Calculated properties

Crystal  Symmetry  Case  Functional  Remark  Result  expt.
SrYScTe4  P2/m, #10  -  r2SCAN, quasi-harmonic to first order  -  r2SCAN-calculated average linear thermal expansivity at T = 300 K 13.4 10⁻⁶/K; mean linear CTE (300–1000 K, r2SCAN) 13.7 10⁻⁶/K; r2SCAN-calculated mean Grüneisen constant at 300 K 1.161; constant-volume thermal pressure coefficient at 300 K from the r2SCAN functional 1.33 MPa/K  -
B1 hafnium mononitride  -  -  isotropic Eliashberg theory in r2SCAN  -  superconducting transition temperature from isotropic Eliashberg theory 13.1 K  superconducting temperature 8.83 K (B1)
LuAuO2  R-3m  -  r2SCANh  -  static k value 10.7  -
MgAl2SiN4  I-42m, #121  -  at 0 K, r2SCAN  -  largest clamped electro-optic coefficient 0.88 pm/V; constant-strain n³r normalised by the permittivity along the field for the most favourable direction 0.91 pm/V; largest product of refractive index cubed and clamped Pockels coefficient 7.6 pm/V  -
CeSn3  Pm-3m  -  r2SCAN  -  calculated energy band gap 0.00 eV  band gap 0 eV (a metal, no gap)
Ni5Ge3  C2/c, #15  -  PBEsol  -  formation enthalpy -0.37 eV per atom  -
(021)-oriented Nd3AlSe6 surface  Cmc2_1, #36  -  r2SCAN+rVV10  -  γ_surf 0.65 J m⁻²  -
Cu2BeSiS4  I-4  -  r2SCAN+rVV10  -  shear modulus G 48 GPa; tensile modulus 123 GPa  -
HfTa2N  P4/nmm  -  r2SCAN  -  calculated energy band gap 0.00 eV  -
DyAlCO  P6_3mc, #186  -  r2SCAN  -  r2SCAN-BTE κl ∥ a at 300 K 18.26 W/mK; κ_lat,b (300 K, BTE, r2SCAN) 18.26 W/mK; c-axis κ_lat at 300 K from first-principles Boltzmann transport (r²SCAN) 17.17 W/mK; Λ at κ_cum/κL = 0.5 (r2SCAN phonon BTE, 300 K) 93.1 nm; Tr(κL)/3 of the isotopically pure material at 300 K (BTE, r2SCAN functional) 18.09 W/mK; τ_4ph⁻¹/τ_tot⁻¹ for heat-carrying modes (r2SCAN-BTE, T = 300 K) 3.6 %  -
Ba7LaRh3  Cm  -  r2SCAN  -  intrinsic (phonon-limited) resistivity along the easy transport direction at 300 K 46.09 uOhm cm  -
HfBeSi  P63/mmc  -  r2SCAN+rVV10  -  bulk modulus B 155 GPa  -
CaY4Si3O13  P6_3, #173  temperature: 300  HSE06  -  lattice thermal conductivity along the c axis at 300 K (BTE, HSE06) 1.79 W/mK  -
(010)-oriented BaSiN2 surface  Cmce, #64  -  r2SCAN  -  ionization potential 1.66 eV  -
Ca3Ga4O9  Cmm2, #35  -  HSE06  -  calculated energy band gap 4.44 eV  -
dihafnium nitride (Hf2N)  P4_2/mnm, #136  (101) facet  r2SCAN  -  work function φ 3.29 eV  -
ThFe4Co  P-6m2, #187  -  r2SCAN+DMFT at 600 K with a fixed double counting  -  relative change in resistivity for a tenfold reduction in the assumed scattering rate 12 %; κe(600 K) from paramagnetic DMFT 16.8 W/mK  -
RbScO2  P63/mmc  -  r2SCANh, of the electrons alone, at long wavelengths  -  birefringence Δn 0.101; optical refractive index 1.897  -
(13-1)-oriented Sn6S5 surface  C2/m, #12  -  r2SCAN+rVV10  perhaps lowered by a distortion  γ_surf 0.28 J m⁻²  -
GdBiO3  R-3, #148  -  r2SCAN  -  bulk modulus B 75 GPa  -
HfV2O6  Pbcn, #60  -  HSE06  -  volume per atom 10.2 Å3/atom  -
zinc oxysulfate (Zn3O(SO4)2)  P2_1/m, #11  -  r2SCAN  -  magnetization M 0.00 Bohr magnetons per atom  -
LiNb2Ru3  P-3m1  -  r2SCAN  -  formation enthalpy -0.31 eV per atom  -
CuCd2AlTe4  I-4  temperature: 300  r2SCAN+rVV10  -  largest eigenvalue of κ_lat (r2SCAN, phonon BTE, T = 300 K) 4.69 W/mK; Tr(κL)/3 of the isotopically pure material at 300 K (BTE, r2SCAN functional) 4.61 W/mK; τ_4ph⁻¹/τ_tot⁻¹ for heat-carrying modes (r2SCAN-BTE, T = 300 K) 21.0 %; Λ at κ_cum/κL = 0.5 (r2SCAN phonon BTE, 300 K) 166.5 nm; r2SCAN-BTE κl ∥ a at 300 K 4.69 W/mK; κ_lat,b (300 K, BTE, r2SCAN) 4.69 W/mK  -
(041)-oriented YMoB4 surface  Pbam, #55  -  r2SCAN+rVV10  -  γ_surf 2.76 J m⁻²  -
ordered Ge0.25Si0.75O2  P3_221, #154  -  HSE06  -  calculated Eg (direct) 7.03 eV  -
ordered In0.5Al0.5Sb  I-42d, #122  -  r2SCAN+rVV10  -  largest eigenvalue of κ_lat (r2SCAN, phonon BTE, T = 300 K) 15.34 W/mK  -
Sc5Tc2C7  Cmmm, #65  -  anisotropic Eliashberg theory in r2SCAN  -  superconducting transition temperature from anisotropic Eliashberg theory with the r2SCAN functional 0.0 K  -
Ag2CdSnTe4  I-4, #82  temperature: 600, bands: hse06, carriers: electrons, doping: 19  AMSET without the carriers' screening of phonons (r2SCAN's bands fitted to HSE06's, with spin-orbit coupling)  -  electron POP scattering rate at 600 K (undoped crystal) 23.4 per ps; AMSET thermopower at n = 10¹⁹ cm⁻³ and T = 600 K -143 μV/K  -
Y4GeS3  Pm-3m, #221  spin-orbit: if heavy  phonons alone in r2SCAN, at 300 K  -  resistivity due to phonon scattering at 300 K, calculated with the r2SCAN functional and any correction for spin-orbit interaction 25.95 uOhm cm; electronic mean free path ℓ at T = 300 K from r²SCAN, with any spin–orbit coupling correction included 7.8 nm  -
Y3Co2Ge3  Cmcm, #63  -  r2SCAN  -  formation enthalpy -0.73 eV per atom  -
CuGa3As2Te2  P-4m2, #115  -  r2SCAN  -  r2SCAN-BTE κl ∥ a at 300 K 15.29 W/mK; κ_lat,b (300 K, BTE, r2SCAN) 15.29 W/mK; c-axis κ_lat at 300 K from first-principles Boltzmann transport (r²SCAN) 9.42 W/mK; Λ at κ_cum/κL = 0.5 (r2SCAN phonon BTE, 300 K) 98.0 nm; Tr(κL)/3 of the isotopically pure material at 300 K (BTE, r2SCAN functional) 13.69 W/mK; τ_4ph⁻¹/τ_tot⁻¹ for heat-carrying modes (r2SCAN-BTE, T = 300 K) 11.8 %  -